Calculated properties

Within LDA (VWN), GaBN₂ in P6̄m2 is found to have a computed bandgap of 1.46 eV.
VCo₂PdN in P4/mmm was studied in PET-OMat-S (machine-learned potential), where its C44 equals 76.70 GPa, its Poisson's ratio νH in the Hill approximation equals 0.291, its vL (polycrystal) equals 6.015 km s⁻¹, its transverse acoustic velocity vT in polycrystalline form equals 3.265 km s⁻¹ and its Debye temperature from elastic constants equals 483.9 K.
ordered AlP₀.₂₅As₀.₂₅Sb₀.₅ in Cm ([001] axis strained by +3%, remaining dimensions unchanged) was studied in HSE06 (remark: doubtful), where its electron effective mass m* equals 0.33 m_0.
Ba₂GaTaO₆ in Fm3̄m was studied in r2SCAN, where its formation enthalpy equals -3.05 eV atom⁻¹.
Cs₂PF₆ in Fm3̄m was studied in mBEEF, where its atomic volume equals 21.0 Å^3/atom.
LiSbO3 in R-3c was studied in HSE06+BSE, where its refractive index n at 589 nm with electron-hole interaction equals 2.047.
Within PBEsol, TbCo₄Au in F4̄3m is found to have a magnetic moment of 1.91 μB per atom.
Within r2SCAN, In2B2N3P in Imm2 is found to have a computed bandgap of 0.33 eV.
Within PBEsol, HgCu₇ in Fm3̄m is found to have a Poisson's ratio νH in the Hill approximation of 0.383, a vL (polycrystal) of 4.373 km s⁻¹, a transverse acoustic velocity vT in polycrystalline form of 1.907 km s⁻¹ and a Debye temperature from elastic constants of 275.8 K.
TaCu₅ in Cmmm was studied in PBEsol, where its atomic volume equals 12.6 Å^3/atom.
YLu₂TaO₇ in Cmcm (+1.5% equibiaxial strain in (001)) was studied in r2SCAN, where its electron effective mass m* equals 1.16 m_0.
Ga5Al3Se7S in P3m1 was studied in rev-vdW-DF2, where its electron effective mass m* equals 0.20 m_0.
Within PET-OMat-S (machine-learned potential), HfAg4Zn in F-43m is found to have an atomic volume of 18.7 Å^3/atom.
Bi2O2Se in I4/mmm (-0.8% uniaxial strain along [100]) was studied in HSE06, where its c-axis lattice parameter equals 12.27 Å, its density equals 9.579 g/cm^3, its average distance from each atom to its closest neighbor equals 2.497 Å, its shortest Se–neighbor distance in the first coordination shell equals 3.277 Å, its maximum distance from Se to its first-shell neighbors equals 3.889 Å and its mean transverse strain ε_trans equals 0.244 %. In experiments on unstrained Bi2O2Se (tetragonal layered, I4/mmm), a = 3.88, c = 12.16 Å.
BeTe in F-43m was studied in B3PW91, where its computed smallest direct gap equals 4.888 eV. Measurements on BeTe (F-43m) find a smallest direct gap of 4.2 eV.
Ti₂Nb₄Mo₈AlAg in C2/m was studied in PBEsol, where its computed bandgap equals 0.00 eV.
Within r²SCAN+D3(BJ), PtNb₂S₆ in C2/m (at a pressure of 1.5 GPa) is found to have a density of states within about 0.2 eV of the Fermi energy of 0.136 states/eV per atom.
Pb3Cu2SSe4 in R3m was studied in PET-OMat-S (machine-learned potential), where its atomic volume equals 23.2 Å^3/atom.
Sr₂ScNbO₆ in P4/mcc was studied in HSEsol (remark: doubtful: it includes the strain energy of another functional's geometry), where its relative energy vs. I4/m ordering equals 24.06 meV atom⁻¹.
Within PET-MAD-S 1.6+D3(BJ) (machine-learned potential), RbAgF6 in R-3 is found to have a lowest optical-branch frequency at the BZ center (negative for an imaginary mode) of 90.44 cm^-1.
Within r2SCAN, In2Al5P3As4 in R3m (at 4 GPa) is found to have a harmonic average of the effective mass of holes over crystal directions of 0.297 m_0.
Hf₃Ta₂SbN₆ in P3m1 was studied in PBEsol, where its formation enthalpy equals -1.24 eV atom⁻¹.
Within PBEsol, YAuOSe in Cmme is found to have a formation enthalpy of -1.96 eV atom⁻¹.
ordered HfIrCoIn₀.₅Ga₀.₅ in P4̄m2 (+1% equibiaxial strain in (001)) was studied in r2SCAN, where its atomic volume equals 15.7 Å^3/atom.